DFT results

GGA-PBEsol run on Br2Cl4K2Os [Imm2], pressurized to 1.5 GPa finished: net spin moment = 0.22 μB/atom
GGA-PBEsol run on Al3CoPtRu [P4mm] finished: net spin moment = 0.03 μB/atom
GGA-PBEsol run on MgMn2O5Sr [Pmmm] (remark: not the ground state) finished: net spin moment = 0.75 μB/atom
r2SCAN meta-GGA run on D03 triiron silicide, in the unit cell of Fe3Ga finished: net spin moment = 1.70 μB/atom [measured: unstrained Fe3Si (Fm-3m): saturation moment per atom = 1.2 μB (saturation magnetization)]
BLYP run on CoPdB [Ima2] finished: net spin moment = 0.28 μB/atom
DFT-LDA run on CoCu [Pm-3m] finished: net spin moment = 0.77 μB/atom
HSE06 hybrid DFT run on nickel monoxide (NiO), atomically thin sheet, in the unit cell of SnO finished: net spin moment = 0.00 μB/atom
GGA-PBE run on Al6CaFe2In3 [P6/mmm] finished: net spin moment = 0.00 μB/atom